Simulation summary

Calculations on MgAlAsSe in P3m1 with HSE yield a cell volume per atom of 22 A^3/atom.
With r²SCAN, we obtain for Eu2GeS4 in P21 a cell volume per atom of 25 A^3/atom. When Eu2GeS4 (P21/m) is measured, the volume is 24.56 Å³/atom (diffraction).
With HSE, we obtain for Al2O4V in Imma, orthorhombic a cell volume per atom of 10 A^3/atom.
Calculations on CsZn4SbO7 in P63mc with r2SCAN+rVV10 yield a cell volume per atom of 13 A^3/atom.
With r2SCAN+U, we obtain for LiMnRuO4 in Imma a cell volume per atom of 11 A^3/atom.
With r²SCAN, we obtain for Cl8Fe3Na2 in R-3m, rhombohedral a cell volume per atom of 23 A^3/atom.
Calculations on AsScTi in I4/mmm, tetragonal with GGA-PBE yield a cell volume per atom of 18 A^3/atom.
With GGA-PBE, we obtain for O2Ta in I4/mcm, tetragonal (no spin) a cell volume per atom of 10 A^3/atom. Measurements on O2Ta (I41/a) find a volume of 11.31 Å³/atom (diffraction).